Calculated properties

[r2SCAN meta-GGA] ordered Zn0.5Cd0.5O (P4/mmm, tetragonal): volume = 11.6 Å³/atom
[PET-OMat-S (machine-learned potential)] AuTi4Zn (C2/m, monoclinic): volume = 16.8 Å³/atom
[DFT (PBEsol)] ordered W0.5Mo0.5Si2 (C2/m, monoclinic): volume = 13.4 Å³/atom
[SevenNet-l3i5 (machine-learned potential)] HgLi3 (Fm-3m, cubic): volume = 17.6 Å³/atom; vs expt.: volume 17.65 Å³/atom (diffraction)
[DFT (PBEsol)] Bi2O2Se (I4/mmm, tetragonal): volume = 18.2 Å³/atom; vs expt.: volume 18.49 Å³/atom (diffraction)
[DFT (PBEsol)] Al9Nb2Ti (C2/m, monoclinic): volume = 15.7 Å³/atom
[MACE-MPA-0 (machine-learned potential)] CGe3 (P-4m2, tetragonal): volume = 16.7 Å³/atom
[MACE-MPA-0 (machine-learned potential)] AlLuO3 (R32, rhombohedral): volume = 11.1 Å³/atom
[DFT (PBE)] Ge2NiRu (P4/mmm, tetragonal): volume = 13.5 Å³/atom
[revPBE+D3(BJ)] BrCs2I5PbSn (Pmmm, orthorhombic): volume = 46.8 Å³/atom
[DFT (PBEsol)] CsF4H2K (I422, tetragonal): volume = 16.1 Å³/atom
[SevenNet-l3i5 (machine-learned potential)] Cd2TiSnO6 (R3): volume = 13.0 Å³/atom
[DFT (PBEsol)] Cd2HgMg2Se4Te (C2, monoclinic): volume = 28.7 Å³/atom
[MACE-MPA-0 (machine-learned potential)] face-centered cubic Rh: volume = 14.1 Å³/atom; vs expt.: volume 13.75 Å³/atom (diffraction)
[MEAM (force field)] CoAl2 (P-3m1) (remark: doubtful: it relaxed to a cell whose proportions differ from the given one's by over 8%): volume = 13.9 Å³/atom
[DFT (PBE)] CNTi2 (P-3m1, trigonal): volume = 10.0 Å³/atom
[MACE-MPA-0 (machine-learned potential)] 2H-AlCuO2: volume = 10.3 Å³/atom; vs expt.: volume 9.99 Å³/atom (diffraction)
[SevenNet-0 (machine-learned potential)] CdGaInO4 (Imma, orthorhombic): volume = 13.2 Å³/atom
[PET-OMAD-S (machine-learned potential)] CNNb2 (P-6m2, hexagonal): volume = 11.0 Å³/atom
[DFT-LDA] TaC (F-43m): volume = 13.6 Å³/atom; vs expt.: TaC (Fm-3m): volume 11.04 Å³/atom (diffraction)
[rigid-ion Morse (force field)] Mg2O4Si (Pbam, orthorhombic): volume = 9.4 Å³/atom; vs expt.: Mg2O4Si (Pnma): volume 10.37 Å³/atom (diffraction)
[DFT (PBEsol)] Ge3Sn (P-3m1): volume = 25.7 Å³/atom
[DFT (PBEsol)] ScInO3 (R32): volume = 12.2 Å³/atom
[DFT-LDA] Mg2Cd2ZnHgO6 (Cm): volume = 13.7 Å³/atom